Computed values

formula	space group	system	functional	remark	result	observed
(11-20) C1 Hf1 S1 Zr1 surface	R3m	6.7 Å thick	MACE-MPA-0 (machine-learned potential)	-	E_surf 1.93 J/m²	-
zincblende CdS	-	-	Stillinger-Weber (force field)	-	volume per atom 24.8 Å³/atom	volume = 24.81 Å³/atom (diffraction)
(111) Cl6 Re1 Tl2 surface	Fm-3m	11.2 Å thick	HSE06	not the ground state	largest local spin magnetic moment μ_spin 2.090 Bohr magnetons	-
Zr2CoGa3	-	(10-10) film, about 9 Å thick (on the ordered crystal's own axes), with Al for the outermost Ga	r2SCAN	-	WF 3.69 eV	-
Ge1 Mn2 Sc2 Si1	Pmn2_1	-	HISS	not the ground state; doubtful: it includes the strain energy of another functional's geometry	alloy formation enthalpy from the Pnma parent compounds ScMnSi and ScMnGe -3.106 meV per atom	-
Ti4Pt4GeSi3	I-42m	neutral Pt-on-Ti antisite (site 2 of 2), 24-atom cell, from the pure elements	optB86b-vdW	doubtful: it includes the strain energy of another functional's geometry	defect formation energy 4.08 eV	-
CrPt7	Fm-3m	-	PBEsol	-	a 7.794 Å	-
HfAsP	P4/nmm	(100) surface, 7.2 Å film	HISS	doubtful	average DOS within approximately ±0.2 eV of the Fermi level 0.430 states/eV per atom	-
Fe3 O4	Amm2	Ga at the Fe position (GaFe) (site 1 of 2), sublattice concentration 1/18	LDA+U	-	average DOS within approximately ±0.4 eV of the Fermi level 0.109 states/eV per atom; spin polarization near the Fermi level -36.84 %; M_tot per cell 4.991 Bohr magnetons; largest local spin magnetic moment μ_spin 4.026 Bohr magnetons	-
Cu1 Fe1 Pd2	I4/mmm	-	r2SCAN	-	formation energy -0.17 eV/atom	-
A15 Nb3Pb	-	-	r2SCAN	-	average DOS within approximately ±0.4 eV of the Fermi level 1.102 states/eV per atom	-
Ti2GaC MAX phase	P6_3/mmc	Mg at the Ti position (MgTi), sublattice concentration 1/16	r²SCAN+SOC	-	average DOS within approximately ±0.4 eV of the Fermi level 0.391 states/eV per atom	-
Ti3Co2Cu	P-3m1	(10-10) surface, 14.5 Å film	r2SCAN	doubtful	E_surf 2.45 J/m²	-
Bi1 Cu1 Zn1	Cmcm	atomically thin sheet, 1 layer thick	HSE06+D3(BJ)	doubtful	WF 4.01 eV	-
Al1 Ba1 Ca1 O6 Ru1	F-43m	-	r2SCAN	not the ground state	volume per atom 11.6 Å³/atom	-
Sc3In2Al3N8	P3m1	neutral In vacancy (site 1 of 2), 48-atom cell, from the pure elements	r2SCAN	-	defect formation energy 6.08 eV	-